First-principles data

SnGe<sub>3</sub> [Fmm2, orthorhombic] | PET-OMAD-S (machine-learned potential) | elastic Debye temperature: 220.2 K
TiSnGe4O12 [C2] | revTPSS | mean electron mass: 0.49 m_e
SnSi<sub>3</sub>C<sub>4</sub> [P-43m, cubic] | DFT-PBEsol | Vickers hardness (empirical estimate): 22.30 GPa | longitudinal speed of sound in a polycrystal: 9.343 km/s | transverse speed of sound in a polycrystal: 5.726 km/s | elastic Debye temperature: 832.1 K
TiNbN<sub>2</sub> [I4<sub>1</sub>/amd, tetragonal] | optB86b-vdW | density of states within about 0.2 eV of the Fermi level: 0.462 states/eV per atom
anti-CdCl2-type Cs<sub>2</sub>O(11-20), film thickness 10.3 Å | DFT-PBEsol | electron affinity: 1.44 eV; vs expt.: Cs2O (R-3m): electron affinity 0.6 eV
Sn<sub>3</sub>S<sub>2</sub>Se<sub>4</sub> [Cm, monoclinic], sheet, 2 monolayers | PBE+D3(BJ) | mean distance to the nearest neighbour: 2.654 Å | height between the outermost atoms: 9.216 Å | mean spacing of the layers: 5.973 Å
NiAs<sub>2</sub> [Fm-3m, cubic] | PET-OMat-S (machine-learned potential) | lowest optical phonon at the zone centre (negative if imaginary): 153.7 cm⁻¹
AgPb(110) [Pm-3m, cubic], film thickness 7.8 Å | revPBE | calculated band gap: 0.00 eV
Na3PS4 [I-43m], (001) surface, 17.3 Å film | PBE+D3 | calculated band gap: 2.36 eV; vs expt.: bulk Na3PS4 (P-421c): band gap 4.05 eV (powder, UV-vis diffuse reflectance)
Ti3Nb [I4/mmm], (100) surface, 5.9 Å film | DFT-PBEsol | surface energy: 1.90 J/m2
BaSrHfTiO<sub>6</sub> [I-4, tetragonal] | DFT-PBE (remark: doubtful) | hole mass (harmonic mean over directions): 1.320 m_e
Pb<sub>5</sub>S<sub>4</sub>Se(11-20) [R-3m, rhombohedral], film thickness 8.6 Å | DFT-PBE | electron affinity: 3.32 eV